Computed values

[GW (G0W0@LDA)] rock-salt RbF: calculated smallest direct gap = 9.027 eV; vs expt.: band gap 10.3 eV
[DFT-HSE06] SnGe3O8 (Pmmm): calculated smallest direct gap = 2.495 eV
[HSE06@PBE] AlBN2 (P-3m1, no. 164): calculated smallest direct gap = 3.446 eV
[rSCAN] CsGeBr3 (Pm-3m, no. 221), in the unit cell of CsSnBr3: calculated smallest direct gap = 1.344 eV
[rSCAN] Si4Sn3Ge (P-43m): calculated smallest direct gap = 0.671 eV
[LDA (VWN)+SOC] fluorite-type SrCl2: calculated smallest direct gap = 5.071 eV; vs expt.: band gap 7.5 eV
[HSE03] In3AlN4 (Pm): calculated smallest direct gap = 1.234 eV
[rev-vdW-DF2] SnMg4Se4Te (R3m, no. 160): calculated smallest direct gap = 1.375 eV
[PBE0] cubic CaTiO3 (Pm-3m): calculated smallest direct gap = 4.656 eV; vs expt.: CaTiO3 (orthorhombic perovskite, Pnma): smallest direct gap 3.5 eV (Gamma-Gamma, approximate)
[DFT-r2SCAN] Ge2ZrTiO6 (Pmm2, no. 25): calculated smallest direct gap = 2.515 eV
[HSE06@PBE] Be4TeO7 (F-43m, no. 216), -1% isotropic strain within the (111) plane: calculated smallest direct gap = 3.403 eV
[WC] MgZnO2 (P3m1), -2% biaxial strain in the (0001) plane: calculated smallest direct gap = 1.708 eV; vs expt.: MgZnO2 (alloy, P63mc): band gap 4.5 eV (film)